DFT-LDA gives Al2CuRh in P4/mmm, No. 123 (remark: without LO-TO splitting) an ω_max(Γ) of 378 cm⁻¹. PET-OMAD-S (machine-learned potential) gives AuIr in Pm-3m, No. 221 (remark: without LO-TO splitting) an ω_max(Γ) of 177 cm⁻¹. PET-MAD-S 1.6+D3(BJ) (machine-learned potential) gives Al2NP in R3m, No. 160 (remark: without LO-TO splitting) an ω_max(Γ) of 683 cm⁻¹. PET-MAD-S 1.6 (machine-learned potential) gives CNbV in I-4m2, No. 119 (remark: without LO-TO splitting) an ω_max(Γ) of 785 cm⁻¹. MACE-MPA-0 (machine-learned potential) predicts that wurtzite OZn in P6_3mc, No. 186 (+0.75% uniaxial deformation along [0001]) (remark: without LO-TO splitting) has an ω_max(Γ) of 503 cm⁻¹. When unstrained OZn (P63mc) is measured, the highest zone-centre phonon is 551.7 cm⁻¹ (single crystal, 10 K, inelastic neutron scattering). PET-OMAD-S (machine-learned potential) predicts that Al3InP4 in I-42m, No. 121 (remark: without LO-TO splitting) has an ω_max(Γ) of 437 cm⁻¹. PET-MAD-S 1.6 (machine-learned potential) gives InPd2Sb in P-6m2, No. 187 (remark: without LO-TO splitting) an ω_max(Γ) of 200 cm⁻¹. PET-OMat-S (machine-learned potential) gives HfN in P6_3/mmc, No. 194 (cell parameters taken from NbN) (remark: without LO-TO splitting) an ω_max(Γ) of 650 cm⁻¹. GGA-PBEsol predicts that GeSi3 in P3m1 (-0.8% biaxial strain in the (0001) plane) (remark: without LO-TO splitting) has an ω_max(Γ) of 499 cm⁻¹. Measurements on Si0.75Ge0.25 (diamond-type random alloy, Fd-3m) find a highest zone-centre phonon of 502 cm⁻¹ (film, 300 K, Raman scattering). GGA-PBEsol predicts that Heusler AlPd2Sc in Fm-3m, No. 225 (remark: without LO-TO splitting) has an ω_max(Γ) of 271 cm⁻¹. PET-OMat-S (machine-learned potential) gives hexagonal close-packed Ag (remark: without LO-TO splitting) an ω_max(Γ) of 158 cm⁻¹. GGA-PBEsol gives A15 SiTa3 in Pm-3n, No. 223 (remark: without LO-TO splitting) an ω_max(Γ) of 264 cm⁻¹. GGA-PBE gives Ir2Sb in Fm-3m, No. 225 (remark: without LO-TO splitting) an ω_max(Γ) of 217 cm⁻¹. r²SCAN gives cubic H2La (+1% equibiaxial strain in (001)) (remark: without LO-TO splitting) an ω_max(Γ) of 954 cm⁻¹. GGA-PBE gives IrRu in P4/mmm, No. 123 (remark: without LO-TO splitting) an ω_max(Γ) of 168 cm⁻¹. PET-OMAD-S (machine-learned potential) predicts that B2 HfOs (remark: without LO-TO splitting) has an ω_max(Γ) of 150 cm⁻¹.